Computed values

| Compound | Space group | Theory | Result | measured |
|---|---|---|---|---|
| ThPtAl6 | P4/mmm | r²SCAN | formation energy -0.59 eV per atom | - |
| hexagonal Au₆Ge₃Sr₂(101̄1) surface | P6̄2m | r²SCAN | work function 3.71 eV | - |
| rhombohedral InS₆Sc₃ | R3 | TASK | calculated band gap 2.30 eV | - |
| hexagonal Co₃Sc₂Si | P6₃/mmc | r²SCAN | volume 13.8 Å³ per atom | volume = 13.96 Å³/atom (diffraction) |
| cubic O₃SrTi | Pm3̄m | r2SCAN+U | density 5.09 g/cm³; energy above competing phases -47 meV/atom | density = 5.13 g/cm³ (isometric, single crystal) |
| anti-CdI2-type OTi₂ | - | r²SCAN | phonon-limited resistivity at 300 K along the best direction in r2SCAN 12.34 μΩ cm; ratio of the highest to the lowest resistivity by direction in r2SCAN 2.23; phonon-limited resistivity at 77 K by Ziman's formula in r2SCAN 1.15 μΩ cm; rise of the phonon-limited resistivity with temperature at 300 K in r2SCAN 0.435 % per K; Drude lifetime of the electrons at 300 K in r2SCAN 17.4 fs; plasma energy in r2SCAN 3.80 eV | - |
| FeTiTe | F-43m | r²SCAN | bulk modulus 157 GPa | - |
| pyrite-type CdSe2 | Pa-3 | r2SCAN+rVV10 | density 6.14 g/cm³; energy above competing phases 18 meV/atom; cohesive energy 2.71 eV/atom | - |